- α-gallium phosphate in P3$_1$21, under +1.5% shear between [1$\bar{1}$00] and [0001]: r2SCANh calculated minimum vertical band gap 6.162 eV; vs experiment: unstrained GaPO4 (P3121): band gap 7.1 eV
- LiTaS$_3$ in R3c: DFT-PBEsol calculated minimum vertical band gap 0.548 eV
- Cd$_3$ICl$_5$, two-dimensional (2D) nanosheet: HSE06@PBE calculated minimum vertical band gap 4.718 eV
- ordered W$_{0.5}$Mo$_{0.5}$Se$_2$ in P$\bar{6}$m2: HSE06@PBE calculated minimum vertical band gap 1.968 eV; vs experiment: W0.5Mo0.5Se2 (alloy, P63/mmc): smallest direct gap 1.56 eV (optical absorption at room temperature)
- pyrochlore bismuth stannate: DFT (LDA) calculated minimum vertical band gap 2.958 eV
- tin dioxide in P6$_2$22: DFT-PBEsol calculated minimum vertical band gap 1.707 eV; vs experiment: SnO2 (P42/mnm): band gap 3.5 eV (approximate)
- ordered CsBr$_{0.5}$I$_{0.5}$ in P4/mmm: DFT-PBE calculated minimum vertical band gap 3.985 eV
- thenardite (sodium sulfate), +3% biaxial strain parallel to (001): rSCAN calculated minimum vertical band gap 5.744 eV
- In$_8$Te$_4$Se$_3$S, two-dimensional (2D) nanosheet, biaxial strain ε$_∥$ = +0.75%: PBE0@PBE calculated minimum vertical band gap 2.449 eV
- Al3PAs2 in Imm2: revPBE calculated minimum vertical band gap 1.627 eV
- NbNO in I41md, at 8 GPa: GW (G0W0@PBEsol) calculated minimum vertical band gap 2.239 eV; vs experiment: NbNO (P21/c): band gap 2.1 eV (film)
- Hf$_2$ZrSe$_6$ in P$\bar{3}$m1, +1.6% biaxial strain parallel to (0001): HSE06@PBE calculated minimum vertical band gap 1.927 eV
- Cu$_2$GaAlO$_4$ in P2/m: DFT-PBEsol calculated minimum vertical band gap 1.263 eV
- Sn2S3Se in P3m1, -3% biaxial strain in the (11-20) plane: PBE0@PBE calculated minimum vertical band gap 2.350 eV
- h-boron nitride in P6$_3$/mmc, (0001) plane strained biaxially by +3%, remaining dimensions unchanged: HSE06@PBE calculated minimum vertical band gap 4.575 eV; vs experiment: BN (hexagonal (layered), P63/mmc): smallest direct gap 6.42 eV (film, 300 K, photocurrent excitation spectroscopy)
- In$_4$SiO$_8$ in C2/m, under 3 GPa pressure: DFT-PBEsol calculated minimum vertical band gap 1.552 eV